Calculated properties

mercurous azide (HgN3) (No. 14), at 1.5 GPa by B1WC -> calculated bandgap energy 3.32 eV
Co2MgSi (No. 225) by LDA -> calculated bandgap energy 0.00 eV
SiO2 (P6222), +0.8% uniaxial strain along [0001] by PBEsol -> calculated bandgap energy 5.58 eV [measured: unstrained SiO2 (phase not stated): band gap = 9.0 eV (indirect)]
Hf2SiPTe2 (No. 115) by HSEsol -> calculated bandgap energy 0.00 eV
Bi4As2O3 (No. 164) by HSE06+D3 -> calculated bandgap energy 0.31 eV
Rb2MoOCl5 (No. 107), +2% biaxial strain in the (110) plane, other dimensions held by PBEsol+DMFT -> calculated bandgap energy 0.86 eV
C4H5N3Se (No. 2) by HISS -> calculated bandgap energy 5.05 eV
C46H26Br6N8O12 (No. 2), at 3 GPa by r²SCAN+D3(BJ) -> calculated bandgap energy 1.38 eV
Cu2SnTe3 (No. 44), at 3 GPa by HSE12s (remark: doubtful) -> calculated bandgap energy 0.36 eV
YGeNO2 (Imma) by M05 -> calculated bandgap energy 3.76 eV
Ba3SiBr2 (No. 71) by PBEsol -> calculated bandgap energy 0.00 eV
Ga2Al3PAs4 (No. 44) by evGW0@PBEsol -> calculated bandgap energy 1.98 eV
BaSn2Te3 (No. 164), P3m1 order with 17% unlike pairs by r2SCAN -> calculated bandgap energy 0.64 eV
ZnSnGePAs (No. 1) by revTPSS (remark: doubtful: the gap is so narrow that the bands may be crossed or inverted) -> calculated bandgap energy 0.03 eV
MgVF6 (No. 12), -1% biaxial strain in the (100) plane by HISS -> calculated bandgap energy 3.68 eV
Au2Al (No. 194) by sX-LDA -> calculated bandgap energy 0.00 eV [measured: Au2Al (phase not stated): band gap = 0 eV (metallic, no gap)]
Tl2NiH4 (No. 139) by HSE06 -> calculated bandgap energy 0.00 eV
LaAg3Sb2 (P-3m1) by LDA -> calculated bandgap energy 0.00 eV
Cu2GaAlO4 (No. 164) by optB88-vdW -> calculated bandgap energy 1.35 eV [measured: CuAl0.5Ga0.5O2 (alloy, R-3m): band gap = 2.84 eV (optical absorption)]
BeSiAs2 (No. 38) by HSE06 -> calculated bandgap energy 0.57 eV
MgZn4Se4Te (No. 44), -3.6% biaxial strain in the (001) plane, other dimensions held by r2SCAN -> calculated bandgap energy 1.91 eV
ordered Al0.5Ga0.5S (No. 8) by rVV10 -> calculated bandgap energy 1.50 eV
Y2CuAgO4 (No. 187) by HSE06 -> calculated bandgap energy 3.43 eV
BeCN2 (I-42d) by GW (G0W0@r²SCAN) -> calculated bandgap energy 7.02 eV
La3Au3Al4Ga2 (No. 8), +5.4% shear strain between [001] and [010] by v2-sregTM -> calculated bandgap energy 0.00 eV
ZnIn2GeAs4 (I-42m), on the lattice of ZnIn2SnAs4 by r2SCAN -> calculated bandgap energy 0.00 eV
iron disilicide (FeSi2) (No. 139) by HSE06 -> calculated bandgap energy 0.00 eV [measured: FeSi2 (orthorhombic β, Cmce): band gap = 0.85 eV (298 K, direct)]
PbLa2Nb2O9 (No. 139), on the lattice of BaLa2Nb2O9 by HSE06 -> calculated bandgap energy 2.69 eV
In6Ag2Ga (No. 164) by HSE06 -> calculated bandgap energy 0.00 eV
CsMg2Cd2As3 (P4mm) by HSE06 -> calculated bandgap energy 1.67 eV
Hg3Zn3S4Se2 (No. 156), +1.5% uniaxial strain along [11-20], other dimensions held by LDA -> calculated bandgap energy 0.00 eV
SnSe (P63mc) by TM -> calculated bandgap energy 0.57 eV [measured: SnSe (orthorhombic distorted rock salt): band gap = 0.9 eV (300 K, indirect)]